KBH4 (P42/nmc)
functional: optB86b-vdW
lattice constant a: 4.653 angstrom
lattice parameter c: 6.518 angstrom
experiment: a = 4.684, c = 6.571 Å (diffraction)